r2SCAN+rVV10 run on K2HgGeTe4 (space group I-42m) finished: net magnetic moment μ = 0.00 μB/atom
r2SCAN meta-GGA run on Mn3Si4(112) (space group I4/mmm) finished: γ_surf = 1.54 J m-2
r2SCAN meta-GGA run on Ag2P3O9(10-12) (space group P63/mcm) finished: workfunction = 8.04 eV
r2SCAN meta-GGA run on InGa2N3 (space group P63mc), without spin polarization finished: crystal density = 6.44 g/cm³, energy of cohesion = 4.13 eV per atom
r2SCAN+rVV10 run on Zr3Cu4Ge2 (space group P-62m) finished: net magnetic moment μ = 0.00 μB/atom
r2SCAN meta-GGA run on Fe2Ir (space group Cmcm) finished: mean formation energy of a set of vacancies = 1.84 eV
r2SCAN meta-GGA run on GdYAl (space group Pnma) finished: elastic shear modulus = 25 GPa, tensile modulus = 65 GPa
the study of a defect in HSE06 (on r2SCAN's structures) run on HfZr3O8 (space group P1), point defect Cr_Hf finished: depth of the defect donor level from the conduction band edge (HSE06 hybrid functional) = 4.50 eV, defect acceptor ionization energy EA − EV calculated with HSE06 = 1.64 eV, min(ET − EV, EC − ET) for the deepest defect level in HSE06 = 1.64 eV
r2SCAN meta-GGA run on Lu4N2S3 (space group C2/m) finished: B0 = 91 GPa
DD-RSH-CAM with spin-orbit coupling run on GaVO4 (space group I-4) finished: calculated energy gap = 7.98 eV
r2SCAN meta-GGA run on Ba2Ir2Sn (space group C2/c) finished: E_f = -0.46 eV per atom
r2SCAN meta-GGA run on Y3Te2 (space group Pnma) finished: elastic shear modulus = 38 GPa, tensile modulus = 97 GPa
r2SCAN meta-GGA run on PrFeCo4 (space group P-6m2) finished: E_f = -0.01 eV per atom
r2SCAN+rVV10 run on cubic Laves phase LaAl2 (space group Fd-3m) finished: elastic shear modulus = 49 GPa, tensile modulus = 120 GPa
r2SCAN meta-GGA run on Sr3Pt2Ga (space group Pnma), neutral point defect Vac_Ga finished: M_tot(with vacancy) − M_tot(pristine) = 0.00 μ_B
HSE06 with spin-orbit coupling where it matters, averaged at 300 K, over all directions run on AgCdInS3 (space group Cm) finished: average effective mass of holes with the HSE06 hybrid functional = 0.77 m₀
r2SCAN+rVV10 run on Tl2Cu2SnS4 (space group Ibam) finished: crystal density = 6.44 g/cm³, energy above the convex hull of competing phases = 31 meV/atom, energy of cohesion = 3.59 eV per atom
r2SCAN meta-GGA run on ScZr2Co(101) (space group Pnma), without spin polarization finished: workfunction = 3.46 eV
DD-r2SCANH with spin-orbit coupling run on Ag3PSe4 (space group Pmn21) finished: calculated energy gap = 1.53 eV
r2SCAN+rVV10 run on Hg2CdZnS4 (space group I-42m) finished: B0 = 67 GPa
r2SCAN+rVV10, against HSE06's band edges run on ZrSnO3 (space group R-3), point defect Ag_i finished: EC − ED = 1.42 eV, acceptor ionization energy ΔEA from the valence band edge = 1.68 eV, ionisation energy of the defect's deepest level with respect to the closer band edge = 1.42 eV
r2SCAN+rVV10 run on Hf2TiSe4 (space group C2/m) finished: calculated energy gap = 0.00 eV
G0W0 with spin-orbit coupling run on ZnIn2SnP4 (space group I-42m) finished: calculated energy gap = 1.45 eV
r2SCAN meta-GGA run on InTe2 (space group P-3m1) finished: crystal density = 6.68 g/cm³, energy above the convex hull of competing phases = 154 meV/atom, energy of cohesion = 2.54 eV per atom, DOS(EF) = 0.56 per eV per atom
r2SCAN+rVV10 run on Bi2Ge3Se6 (space group R3m) finished: cell volume per atom = 25.7 A^3/atom
r2SCAN meta-GGA run on Ni7Ge (space group Fm-3m) finished: B0 = 208 GPa
r2SCAN meta-GGA run on Li2ZnSnO4 (space group I-4m2) finished: crystal density = 5.55 g/cm³, energy above the convex hull of competing phases = 37 meV/atom, energy of cohesion = 4.30 eV per atom
r2SCAN meta-GGA run on La3Ni3Ga(130) (space group Cmcm), without spin polarization finished: γ_surf = 0.92 J m-2
r2SCAN+U run on Mg4Mn5Te3O18 (space group P-1), (100) surface (remark: may be polar) finished: γ_surf = 1.14 J m-2
r2SCAN meta-GGA run on AgAlCr4Te8 (space group F-43m) finished: cell volume per atom = 27.2 A^3/atom
HSE06 hybrid DFT run on olivine-type Ca2SiS4 finished: calculated minimum vertical gap between the valence and conduction bands = 4.25 eV
HSE06 hybrid DFT run on TlGaTe2 (space group I4/mcm) finished: cell volume per atom = 31.8 A^3/atom [measured: volume 30.48 Å³/atom (diffraction)]